DFT results

Compound	Symmetry	Case	Method	Remark	Result	lab value
La₂LuAlO₆ (lanthanum lutetium aluminum oxide)	P4/mmm	-	AM05	-	theoretical direct band gap 1.283 eV	-
ordered W₀.₅Mo₀.₅Te₂	Cm	(100) biaxial strain, ε = +1%	rev-vdW-DF2	-	distance from W to its farthest first-shell neighbor 2.750 Å; perpendicular strain ε⊥ along the (100) normal -0.741 %	-
Mo2S3Se	Pmn21	+1.5% biaxial strain in the (010) plane	PET-MAD-S 1.6+D3(BJ) (machine-learned potential)	-	average volume per atom 19.0 A^3/atom	-
ordered Ge₀.₂₅Si₀.₇₅	Cm	+2% axial strain along [001] at fixed cross-section	PBE0	-	theoretical bandgap energy 1.62 eV	-
MnAs (manganese arsenide)	P6₃/mmc	initial structure: wurtzite	DFT (PBEsol)	not the ground state	theoretical bandgap energy 0.00 eV	band gap = 0 eV (metallic, no gap)
PtTe₂ (platinum ditelluride)	P-3m1	-	DFT (PBE)	-	average volume per atom 26.7 A^3/atom	volume = 24.43 Å³/atom (diffraction)
BiCl3	-	sheet, +2.4% biaxial strain in its plane	DFT (PBEsol)	-	mean nearest-neighbour distance 2.730 Å; out-of-plane distance between the outermost atoms 3.079 Å; shortest Cl–neighbor distance in the first coordination shell 2.730 Å; distance from Cl to its farthest first-shell neighbor 2.730 Å	-
ordered AgI₀.₅Br₀.₅	P4/nmm	-	PET-MAD-S 1.6 (machine-learned potential)	without LO-TO splitting	highest optical phonon frequency at Γ 136 cm-1	-